Computed values

We ran optB88-vdW on C₆H₁₀O₃ (No. 145) and found that its volume is 8.2 Å³/atom. When it is measured, the volume is 8.81 Å³/atom (180 K, diffraction).

We ran OFR2 on Co₂Ge₃Zr (No. 139) and found that its density of states within about 0.4 eV of the Fermi level is 0.616 states/eV per atom.

We ran PBEsol+D3(BJ) on CdMg₇S₆Se₂ (No. 156) (remark: doubtful: it includes the strain energy of another functional's geometry) and found that its formation energy is -1.30 eV/atom.

When Ge₃MoRu₄ (No. 139) is calculated with GAM, the magnetic moment is 0.22 μB/atom.

We ran r2SCAN on Ca₂O₇Sb₂ (No. 4) and found that its mean distance from the Sb site to its 6 nearest neighbours is 1.997 Å.

We ran SevenNet-0+D3(BJ) (machine-learned potential) on InS₂Sb₃Te₄ (No. 6) (+1% biaxial strain in the (001) plane) and found that its volume is 28.6 Å³/atom.

We ran PBEsol on gupeiite (Fe₃Si) (+2.4% uniaxial strain along [001]) and found that its volume is 10.6 Å³/atom. In the lab, unstrained Fe3Si (Fm-3m) shows a volume of 11.34 Å³/atom (diffraction).

When InGa3NAs3 (P3m1) is calculated with PET-OMat-S (machine-learned potential), the shear modulus (Hill average) is 12.58 GPa, the Young's modulus (Hill average) is 35.37 GPa, the elastic constant C11 is 72.37 GPa, the elastic constant C12 is 67.20 GPa, the elastic constant C13 is 37.29 GPa and the elastic constant C33 is 136.6 GPa.

When Pd8SbP2 (C2/m) (+1.5% biaxial strain in the (100) plane) is calculated with r2SCAN, the lattice constant a is 7.272 Å, the lattice constant b is 10.98 Å, the lattice constant c is 4.454 Å, the density is 10.01 g/cm³, the mean distance to the nearest neighbour is 2.419 Å and the shortest distance from Pd to its first shell of neighbours is 2.376 Å.

When Al₂Fe₉Ge (No. 164) is calculated with PBEsol, the elastic constant C13 is 100.1 GPa, the elastic constant C33 is 376.7 GPa, the elastic constant C44 is 62.83 GPa, the largest spin moment on one atom is 2.300 μB, the Poisson's ratio (Hill average) is 0.336 and the longitudinal speed of sound in a polycrystal is 6.195 km/s.

When InSbSeTe₂ (No. 160) (at 6 GPa) is calculated with rev-vdW-DF2, the volume is 26.8 Å³/atom.

We ran MS1 on GeHfO₈Zr₂ (No. 65) and found that its volume is 12.0 Å³/atom.

When Ca₃Cl₂Cu₂O₄ (No. 139) (+2% biaxial strain in the (100) plane) is calculated with PET-OMat-S (machine-learned potential), the volume is 15.3 Å³/atom.

When dimorphite (As₄S₃) (at 1 GPa) is calculated with rev-vdW-DF2, the volume is 24.0 Å³/atom. In experiments on As4S3 (Pnma) at ambient pressure, the volume is 26.08 Å³/atom (diffraction).

We ran HSE06 on Au₃NbS₃Se (No. 160) and found that its volume is 26.6 Å³/atom.

When N (No. 194) (-1% biaxial strain in the (0001) plane) is calculated with TASK (remark: doubtful: the differences between the cells may be largely numerical noise or rounding), the electron effective mass is 2.19 m_e.